First-principles data

ordered Hf0.5Ti0.5O2 (space group Pc), ε = +3.6% along [010], all other strain components zero by PBE → theoretical Eg (direct) 2.782 eV
InS (space group C2/m) by PBE+D3(BJ) (remark: without LO-TO splitting) → highest-frequency Γ mode without LO–TO splitting 291 cm^-1; vs lab value: InS (Pnnm): highest zone-centre phonon = 317.6 cm⁻¹ (single crystal, 300 K, Raman scattering)
cadmium zinc telluride Cd2ZnTe3 (space group Cm), -1% uniaxial strain parallel to [001] by RPBE → theoretical Eg (direct) 0.750 eV
intermetallic Cu5Co3 (space group Im-3m) by PBEsol → DOS within ~0.2 eV of EF 1.036 states/eV per atom, spin polarization P close to the Fermi level -69.73 %, maximum atom-resolved spin moment 1.272 μB
barium calcium titanium oxide BaCaTi2O6 (space group P4/mmm) by PBE → average electron effective mass 0.55 m₀
lead strontium zirconium oxide PbSrZr2O6 (space group P4mm) by SevenNet-0 (machine-learned potential) → volume per atom 15.0 Å³/atom
Ge2SiN4 (space group Cc), biaxially strained by -1.5% in the (010) plane by PBE (remark: doubtful) → harmonic mean of the directional hole effective masses 1.270 m₀
PbSiGe2 (space group F-43m) by PBE → DOS within ~0.4 eV of EF 0.175 states/eV per atom, total energy with respect to the P-4m2-ordered phase 18.10 meV per atom, Hill shear modulus 28.21 GPa, Hill-averaged Young's modulus 70.39 GPa, maximum zone-centre vibrational frequency of the computational cell 330.8 cm^-1, VRH Poisson's ratio 0.248